Simulation summary

Within PBE+U, Rb4Cu3VF12 [I4/mmm] is found to have a maximum site-projected spin moment of 1.910 Bohr magnetons.
Within PBE+D3(BJ), V2Hf3Se8Te2 [P3m1] is found to have a volume per atom of 23 Å^3/atom.
TiTaN2 [Imm2] ((010)-plane biaxial strain: +2%) was studied in DFT (PBE), where its density of states N(E) averaged over approximately EF ± 0.2 eV equals 0.715 states/eV per atom, its Fermi velocity averaged over the Fermi surface equals 2.335 10⁵ m/s, its energy relative to the unstrained structure equals 16.36 meV per atom and its mean biaxial stress (tension positive) equals 12.75 GPa.
cubic SrRuO3 [Pm-3m] was studied in DFT (PBE) (remark: not the ground state; doubtful), where its maximum site-projected spin moment equals 1.174 Bohr magnetons. As measured, SrRuO3 (perovskite, Pnma) has an ordered moment of 1.4 μB (for Ru, neutron diffraction).
rock-salt thallium(I) iodide ((001)-plane biaxial strain: +1%) was studied in WC, where its calculated Eg^dir equals 2.162 eV. In experiments on unstrained TlI (Cmcm), the band gap is 2.8 eV.
Within B3LYP, AlGaSc2S6 [R3] (+2% [0001] uniaxial strain) is found to have a calculated energy band gap of 2.9 eV.
Within DFT (PBEsol), ScLaSi2O7 [C2] ((001)-plane biaxial strain: -3%) is found to have a conduction-band effective mass of 2.16 m_e.
Within DFT (PBE), TiHf2S3Se3 [P3m1] (biaxially strained by +2.4% in the (0001) plane, cell otherwise fixed) is found to have a calculated energy band gap of 0.2 eV.
Within DFT (PBE), a two-dimensional crystal of InAgI2 (uniaxial strain εxx = +0.8%, x ∥ shortest lattice vector) is found to have an ionization potential of 5.6 eV.
Within PET-OMAD-S (machine-learned potential), NbP [P-6m2] (on the lattice of MoP) (remark: without LO-TO splitting) is found to have a highest phonon wavenumber at q = 0 (without LO–TO splitting) of 455 cm⁻¹. Measurements on unstrained NbP (I41md) find a highest zone-centre phonon of 391 cm⁻¹ (single crystal, Raman at room temperature).
Within MACE-MPA-0 (machine-learned potential), VTiHf2N4 [P2/m] ((001)-plane biaxial strain: -2.4%) is found to have a volume per atom of 10 Å^3/atom.
Ir4ZrSc [F-43m] was studied in PET-OMat-S (machine-learned potential), where its K0 equals 226 GPa.
Within DFT (PBEsol), CuSi4 [Ccce] is found to have a ΔEf of 0.2 eV atom⁻¹.
Within r2SCAN meta-GGA, MgY6Ag [P-6m2] is found to have a density of states N(E) averaged over approximately EF ± 0.2 eV of 1.134 states/eV per atom.
Within SCAN, Mo3WTe8 [P-6m2] is found to have a calculated energy band gap of 0.8 eV.
A two-dimensional crystal of MoWTe4 (under an in-plane biaxial strain of +1%) was studied in DFT (PBEsol), where its mean distance to the closest neighbouring atom equals 2.730 Å, its distance between the outermost atomic planes equals 4.119 Å, its shortest Te–neighbor distance in the first coordination shell equals 2.689 Å and its maximum first-shell bond length around tellurium equals 2.823 Å.
Within PET-MAD-S 1.6 (machine-learned potential), Al4Y4Ge3Si [Amm2] (remark: without LO-TO splitting) is found to have a highest phonon wavenumber at q = 0 (without LO–TO splitting) of 316 cm⁻¹.
barium hexaboride [Pm-3m] was studied in CHGNet 0.3.0 (machine-learned potential), where its volume per atom equals 11 Å^3/atom. Measurements on it find a volume of 11.11 Å³/atom (diffraction).
Within DFT-LDA, Li4AgCl5 [R-3m] (+2% uniaxial strain along [11-20]) is found to have an energy relative to the unstrained structure of 0.996 meV per atom and a stress along the uniaxial loading direction (positive for tension) of 0.966 GPa.
FeGa3 [P42/mnm] (+2% biaxial strain in the (001) plane, other dimensions held) was studied in r2SCAN meta-GGA, where its mean distance to the closest neighbouring atom equals 2.388 Å, its shortest Fe–neighbor distance in the first coordination shell equals 2.378 Å and its maximum first-shell bond length around iron equals 2.815 Å.
Within PBE+D3, BaHg [Pm-3m] is found to have a volume per atom of 36 Å^3/atom.
Within PET-OMat-S (machine-learned potential), InBNAs [P3m1] (remark: without LO-TO splitting) is found to have a highest phonon wavenumber at q = 0 (without LO–TO splitting) of 876 cm⁻¹.
Within DFT (PBE), AlGaIn2O6 [Cm] is found to have a calculated energy band gap of 1.6 eV.
Within DFT (PBEsol), Ti2LaKO6 [Pmm2] (sheared by +1.8% between the [001] and [010] axes) (remark: doubtful) is found to have a conduction-band effective mass of 0.60 m_e.
TiZrBa2O6 [Amm2] ((001)-plane biaxial strain: +2%) was studied in DFT (PBE), where its orientationally averaged effective hole mass (harmonic average) equals 1.303 m_e, its energy relative to the unstrained structure equals 10.05 meV per atom and its mean biaxial stress (tension positive) equals 5.282 GPa.
Within LDA (VWN), Co4GeSi [Pmc21] (spin polarization neglected) is found to have a density of states N(E) averaged over approximately EF ± 0.4 eV of 1.089 states/eV per atom.
Mn2K3F9 [P1] was studied in PBE+U, where its volume per atom equals 17 Å^3/atom.
Within DFT (PBEsol), NiCo6Ru [Pm] is found to have a shortest Co–neighbor distance in the first coordination shell of 2.425 Å and a maximum first-shell bond length around cobalt of 2.536 Å.
CuCo3 [P4/mmm] was studied in MACE-MPA-0 (machine-learned potential), where its lowest optical phonon frequency at Γ (imaginary shown as negative) equals 134.8 cm⁻¹.
Within PET-OMat-S (machine-learned potential), NbZrCN [P4/mmm] ((001)-plane biaxial strain: +2.4%) (remark: without LO-TO splitting) is found to have a highest phonon wavenumber at q = 0 (without LO–TO splitting) of 583 cm⁻¹.
Within PBE+U, SnCdCu2O4 [P4mm] (remark: doubtful) is found to have a net magnetization of 0.2 μB per atom.
Fe2Co3Ni3 [P4mm] (-3% biaxial strain in the (001) plane) was studied in DFT (PBEsol), where its density of states N(E) averaged over approximately EF ± 0.2 eV equals 0.871 states/eV per atom, its spin polarization near EF equals -46.89 %, its maximum site-projected spin moment equals 2.647 Bohr magnetons, its energy relative to the unstrained structure equals 17.67 meV per atom and its mean biaxial stress (tension positive) equals -8.817 GPa.